Calculations on Sn2CSi5 in Cm with DFT (PBEsol) (remark: doubtful: it includes the strain energy of another functional's geometry) yield an energy of formation of 0.36 eV/atom. Calculations on Os4GeSi3 in R3 with DFT (PBEsol) yield a density of 13.96 g/cm³, a mean distance to the nearest neighbour of 2.394 Å, a lattice constant a of 6.728 Å, a lattice constant c of 8.353 Å and a mean distance from the Os site to its 13 nearest neighbours of 2.735 Å. Calculations on CrMoN2 in P-3m1 with PET-OMat-S (machine-learned potential) (remark: without LO-TO splitting) yield a top optical phonon of 600 cm-1. With DFT (PBEsol), we obtain for Zn2SSe in Pmc2_1 a density of 4.829 g/cm³, a mean distance to the nearest neighbour of 2.352 Å, a lattice constant a of 3.882 Å, a lattice constant b of 6.723 Å, a lattice constant c of 6.373 Å and a mean distance from the Zn site to its 4 nearest neighbours of 2.382 Å. Calculations on Y4Sb2O in I4/mmm with MACE-MPA-0 (machine-learned potential) yield a volume of 24.4 Å³/atom. Calculations on GeSi2O6 in C2 with rigid-ion Morse (force field) yield a volume of 13.7 Å³/atom. With DFT-LDA, we obtain for Li5AgCl6 in C2/m (ε_biax = -1% in the (010) plane) an energy relative to the unstrained cell of 0.954 meV/atom and a mean in-plane stress, positive in tension of -0.819 GPa. In the lab, unstrained Fe5Si3 (D8_8 (Mn5Si3 type), P63/mcm) shows a saturation moment per atom of 0.606 μB (0 K). With DFT (PBEsol), we obtain for xifengite (Fe5Si3) (ε_biax = -3.6% in the (0001) plane) a net moment of 0.75 μB/atom. Calculations on AlInAs2 in P4/mmm with SCAN yield a density of states within about 0.2 eV of the Fermi level of 0.333 states/eV per atom and a mean Fermi velocity of 9.916 10⁵ m/s. Calculations on Hf2ZrNb2N5 in R-3m with MACE-MPA-0 (machine-learned potential) yield a bulk modulus of 283 GPa. In the lab, NaCoF3 (Pnma) shows a = 5.607 Å (powder X-ray diffraction, on the paper's own axes). Calculations on perovskite NaCoF3 with PBE+U yield a lattice constant a of 5.669 Å, a lattice constant b of 7.851 Å and a lattice constant c of 5.483 Å. Calculations on Ba2LaAg3O7 in Pmmm with BLYP (remark: doubtful: it includes the strain energy of another functional's geometry) yield an energy of formation of -1.75 eV/atom. With DFT (PBEsol), we obtain for Pd2Au3In2Si3 in P2/m a density of states within about 0.2 eV of the Fermi level of 0.295 states/eV per atom. Calculations on zinc tetraphosphide (ZnP4) in P4_12_12 (uniaxial strain ε = -2.4% along [100]) with DFT (PBEsol) yield a theoretical band gap of 0.65 eV. Calculations on osmium ditelluride (OsTe2) in Pa-3 with LAK yield a theoretical smallest direct gap of 0.398 eV. Calculations on Zn2Al3InSe8 in C2 with PET-MAD-S 1.6 (machine-learned potential) (remark: without LO-TO splitting) yield a top optical phonon of 380 cm-1. Calculations on AuInSe2 in P3m1 with DFT (PBEsol) yield a density of states within about 0.2 eV of the Fermi level of 0.192 states/eV per atom. As measured, unstrained Ag2Se (P212121) has a volume of 19.86 Å³/atom (290 K, diffraction). Calculations on silver selenide (Ag2Se) in Fm-3m (ε_biax = +2.4% in the (001) plane) with PET-OMAD-S (machine-learned potential) yield a volume of 20.7 Å³/atom. Experiment gives unstrained BaTiO3 (P4mm) a band gap of 3.3 eV. Calculations on orthorhombic barium titanate (ε_biax = -2.4% in the (001) plane) with DFT (PBEsol) yield a theoretical band gap of 2.03 eV. Calculations on Al2InGaS6 in P-6m2 with MACE-MPA-0 (machine-learned potential) (remark: without LO-TO splitting) yield a top optical phonon of 459 cm-1. With DFT-LDA, we obtain for antifluorite potassium oxide in Fm-3m (+1.6% [111] uniaxial strain, lateral dimensions fixed) a theoretical band gap of 2.30 eV. With optB88-vdW, we obtain for In2GaAl2P5 in Cm (ε_biax = +1.5% in the (100) plane) a hole mass (harmonic mean over directions) of 0.261 m_e. Calculations on VMoC2 in P4/mmm (+2.25% biaxial strain parallel to (110), zero out-of-plane strain) with DFT (PBEsol) yield a density of states within about 0.2 eV of the Fermi level of 0.612 states/eV per atom and a mean Fermi velocity of 4.982 10⁵ m/s. With r2SCAN meta-GGA, we obtain for HfTi3O8 in C2/m (uniaxial strain ε = -0.75% along [001]) (remark: doubtful) a mean electron mass of 0.98 m_e.